{"compound": "CaPbTe2", "space_group": "P4/mmm, tetragonal", "method": "HSE", "ΔH_f [eV/atom]": -1.15}
{"compound": "MgCd2ZnSe4", "space_group": "P3m1", "method": "LDA", "remark": "doubtful: it includes the strain energy of another functional's geometry", "ΔH_f [eV/atom]": -0.71}
{"compound": "Ba2MgAl2As4", "space_group": "C2/m, monoclinic", "method": "r²SCAN", "mass per unit volume [g/cm³]": 4.676, "mean distance to the closest neighbouring atom [Å]": 2.679, "unit-cell parameter a [Å]": 15.89, "cell parameter along the b axis [Å]": 4.059, "cell length c [Å]": 7.592, "angle β between the conventional lattice vectors a and c [°]": 108.8}
{"compound": "Pt2CuGa", "space_group": "P4/mmm, tetragonal", "method": "r²SCAN", "mass per unit volume [g/cm³]": 15.57, "mean distance to the closest neighbouring atom [Å]": 2.661, "unit-cell parameter a [Å]": 3.967, "cell length c [Å]": 3.548, "mean Ga-site bond distance (CN = 12) [Å]": 2.709}
{"compound": "CaYPt2", "space_group": "Amm2", "method": "PET-MAD-S 1.6 (machine-learned potential)", "incompressibility [GPa]": 79}
{"compound": "VRuCoSi3", "space_group": "R3m, rhombohedral", "system": "at 3 GPa", "method": "WC", "computed band gap E_g [eV]": 0.00}
{"compound": "ordered Sn0.75Ge0.25Se", "space_group": "Pm, monoclinic", "system": "-0.75% uniaxial strain along [010]", "method": "rVV10", "minimum optical phonon frequency ω_min at the Γ point (imaginary modes negative) [cm^-1]": 25.39}
{"compound": "NiPtAl2", "space_group": "P4/mmm, tetragonal", "system": "+1.6% uniaxial strain along [001], other dimensions held", "method": "GAM", "computed band gap E_g [eV]": 0.00}
{"compound": "Sr3FeNb2O9", "space_group": "P-3m1, trigonal", "method": "GGA-PBEsol", "ΔH_f [eV/atom]": -2.75}
{"compound": "TaVGa", "space_group": "Imma, orthorhombic", "method": "HSE", "D(E) averaged from about 0.2 eV below to about 0.2 eV above E_F [states/eV per atom]": 0.486}
{"compound": "Sr2K2AsPO8", "space_group": "Amm2, orthorhombic", "method": "AM05", "remark": "doubtful: it includes the strain energy of another functional's geometry", "ΔH_f [eV/atom]": -2.31}
{"compound": "RuPd", "space_group": "P-3m1, trigonal", "method": "r2SCAN+rVV10", "volume per atom [Å^3/atom]": 14.1}
{"compound": "Nb2AlC", "space_group": "R3m, rhombohedral", "method": "rev-vdW-DF2", "D(E) averaged from about 0.2 eV below to about 0.2 eV above E_F [states/eV per atom]": 0.390, "avg. Fermi velocity v_F [10⁵ m/s]": 4.870}
{"compound": "BaPdSnSi2", "space_group": "I4mm, tetragonal", "method": "PET-OMAD-S (machine-learned potential)", "ΔH_f [eV/atom]": -0.56}
{"compound": "ordered Cd0.25Hg0.25Zn0.5Te", "space_group": "Cm, monoclinic", "method": "SevenNet-0 (machine-learned potential)", "incompressibility [GPa]": 38}
{"compound": "SiGeC3", "space_group": "Cm", "method": "vdW-DF3-opt2", "computed band gap E_g [eV]": 0.72}
{"compound": "K4H4TeSSe2", "space_group": "Cm, monoclinic", "method": "GGA-PBEsol", "remark": "without LO-TO splitting", "highest optical phonon frequency at Γ [cm^-1]": 2480}
{"compound": "LaAlO3", "space_group": "R-3, rhombohedral", "method": "optPBE-vdW", "volume per atom [Å^3/atom]": 12.8, "measured": "LaAlO3 (Pm-3m): volume 11.11 Å³/atom (diffraction)"}
{"compound": "Sr2CdO3", "space_group": "I4/mmm", "system": "at 4 GPa", "method": "GGA-PBEsol", "mean clamped-ion dielectric constant": 4.770, "directionally averaged long-wavelength refractive index": 2.184}
{"compound": "Ti4MoCo3", "space_group": "P4/mmm", "method": "r²SCAN", "unit-cell parameter a [Å]": 3.036, "cell length c [Å]": 11.80, "mass per unit volume [g/cm³]": 7.084, "mean distance to the closest neighbouring atom [Å]": 2.585}
{"compound": "CsRbHBr", "space_group": "R3m, rhombohedral", "method": "r²SCAN", "unit-cell parameter a [Å]": 4.706, "cell length c [Å]": 23.49, "mass per unit volume [g/cm³]": 3.309, "mean distance to the closest neighbouring atom [Å]": 3.251, "average nearest-neighbor distance around Br (CN = 6) [Å]": 3.502}
{"compound": "TlIn4I4Br", "space_group": "Immm, orthorhombic", "method": "DD-r2SCANH", "computed band gap E_g [eV]": 1.69}
{"compound": "Ge3C", "space_group": "R3m, rhombohedral", "method": "GGA-PBEsol", "minimum optical phonon frequency ω_min at the Γ point (imaginary modes negative) [cm^-1]": 77.76, "ρ_ph(300 K) in the ab plane [micro-ohm cm]": 43.21, "phonon contribution to the c-axis resistivity at 300 K [micro-ohm cm]": 169.4, "electron-phonon interaction constant lambda": 0.290, "electronic mean free path at T = 300 K [nm]": 8.590}
{"compound": "Si2N2O", "space_group": "Cmc21, orthorhombic", "system": "+0.8% biaxial strain in the (100) plane", "method": "OFR2", "total energy per atom referenced to zero strain [meV atom⁻¹]": 1.137, "mean in-plane normal stress in the tension-positive convention [GPa]": 2.189}
{"compound": "Ta2Al5Co", "space_group": "Cmmm, orthorhombic", "method": "LAK", "remark": "not the ground state", "D(E) averaged from about 0.4 eV below to about 0.4 eV above E_F [states/eV per atom]": 0.429, "spin polarisation in the vicinity of the Fermi level [%]": -32.57, "largest on-site spin moment [μB]": 2.208}
{"compound": "Na2CdF6", "space_group": "Fm-3m", "method": "rSCAN", "remark": "doubtful: a missing or small moment may come from starting with too little spin, or none", "D(E) averaged from about 0.2 eV below to about 0.2 eV above E_F [states/eV per atom]": 0.751}
{"compound": "C40 CrSi2", "space_group": "P6222", "system": "-2% biaxial strain in the (0001) plane", "method": "PET-MAD-S 1.6 (machine-learned potential)", "remark": "without LO-TO splitting", "highest optical phonon frequency at Γ [cm^-1]": 480, "measured": "unstrained CrSi2 (P6422): highest zone-centre phonon 456 cm⁻¹ (single crystal, 295 K, circularly polarised Raman)"}
{"compound": "TaO", "space_group": "R-3m, rhombohedral", "method": "LDA", "remark": "without LO-TO splitting", "highest optical phonon frequency at Γ [cm^-1]": 350}
{"compound": "In4NSb3", "space_group": "P3m1", "method": "PET-MAD-S 1.6 (machine-learned potential)", "volume per atom [Å^3/atom]": 29.7}
{"compound": "MgCuAl", "space_group": "Imma", "system": "at 20 GPa", "method": "HSE", "minimum optical phonon frequency ω_min at the Γ point (imaginary modes negative) [cm^-1]": 123.9}
{"compound": "chalcopyrite ZnSnAs2", "method": "HSE", "ΔH_f [eV/atom]": -0.27, "measured": "formation enthalpy -0.152 eV/atom"}
{"compound": "MnCoNiSn", "space_group": "F-43m, cubic", "system": "on the lattice of MnCoNiAl", "method": "r2SCAN+rVV10", "D(E) averaged from about 0.2 eV below to about 0.2 eV above E_F [states/eV per atom]": 0.527, "avg. Fermi velocity v_F [10⁵ m/s]": 4.236, "spin polarisation in the vicinity of the Fermi level [%]": -42.19, "largest on-site spin moment [μB]": 3.579}